Calculated properties

r²SCAN predicts that AgCrTiS4 (space group I212121) has a modulus of rigidity of 26 GPa and an E of 70 GPa.

r²SCAN+DMFT at 600 K with a fixed double counting, paramagnetic gives GdMgNi4 (space group F-43m) a DMFT bandgap Eg in the PM phase of 0.0 eV, a DMFT mass renormalization of 1.44, a coefficient of the T-linear electronic heat capacity per formula unit in DMFT of 12.5 mJ/(mol K²), a maximum instantaneous local moment along a single axis (DMFT) of 0.97 μ_B and a largest long-lived local moment along one axis in paramagnetic DMFT of 0.09 μ_B.

r²SCAN gives L21 AlFeNi2 a formation energy of -0.3 eV/atom.

r²SCAN gives the (130) surface of CaPtIn2 (space group Cmcm) a surface energy of 0.9 J m⁻².

r²SCAN gives Bi2Ba3O8 (space group R-3m, rhombohedral) a formation energy of -1.9 eV/atom.

r²SCAN predicts that Mg2CaN2 (space group P-3m1, trigonal) has a bulk modulus B0 of 111 GPa.

r²SCAN+rVV10 predicts that NbAu2CuTe4 (space group P-42m, tetragonal) has a magnetic moment per atom of 0.0 μ_B/atom.

HSE06 gives Bi2Ge3Se6 (space group R-3m, rhombohedral) a calculated direct band gap of 0.65 eV and a calculated SOC-corrected band gap of 0.26 eV.

r²SCAN predicts that a CdAuAgLa2(131) slab (space group Cmmm, orthorhombic) has an E_vac − EF of 3.1 eV.

PBEsol+DMFT at 600 K, paramagnetic gives FeZnBa2LiN3 (space group Cc, monoclinic) an equal-time local moment from DMFT of 3.679 μ_B, a long-time μ_loc (DMFT) of 3.57 μ_B and a DMFT bandgap Eg in the PM phase of 0.8 eV.

HSE06 gives wurtzite-derived Mg2SbN3 a calculated VBM–CBM gap of 2.7 eV.

r²SCAN predicts that Fe3Co4Si (space group I4/mmm) has a formation energy of -0.3 eV/atom.

r²SCAN predicts that PtK2As2 (space group Cmcm, orthorhombic) has a magnetic moment per atom of 0.0 μ_B/atom.

r²SCAN gives Ti5GeSi2 (space group Cmcm, orthorhombic) a density of 4.91 g/cm3, an energy above the convex hull of competing phases of -2 meV per atom, an atomisation energy per atom of 5.37 eV/atom and a DOS at the Fermi level of 0.50 per eV per atom.

r²SCAN predicts that MgCa3Te4 (space group R-3m, rhombohedral) has a formation energy of -1.7 eV/atom.

G0W0 from r²SCAN predicts that alpha-GaLiO2 has a lowest direct Eg^QP (G0W0 from r2SCAN) of 7.09 eV and a minimum direct gap minus fundamental gap from G0W0 on top of r2SCAN of 0.22 eV. In the lab, GaLiO2 (Pna21) shows a band gap of 5.6 eV (powder, optical band gap).